Formula & Space group & System & measured & Functional & Remark & Result \\
\hline
fluorite CdF2 & Fm-3m & (111) surface, 15.9 Å film & - & PET-MAD-S 1.6 (machine-learned potential) & - & E$_{surf}$ 0.50 J m⁻² \\
BaSrZr$_{2}$O$_{6}$ & I-42m & - & - & PBE & doubtful & mean nearest-neighbor separation 2.236 angstrom; unit-cell parameter c 8.453 angstrom \\
NaBiTiSnO$_{6}$ & R3 & - & - & PBEsol & - & computed bandgap 2.28 eV \\
alumotantite (aluminum tantalate) & - & - & a = 4.473, b = 11.308, c = 4.775 Å (diffraction, on the paper's own axes), density = 7.47 g/cm³ (alumotantite) & PBEsol & - & lattice constant a 4.472 angstrom; b-axis length 11.29 angstrom; unit-cell parameter c 4.763 angstrom; D$_{calc}$ 7.510 g/cm^3; mean nearest-neighbor separation 1.890 angstrom; min. internuclear distance 1.878 angstrom \\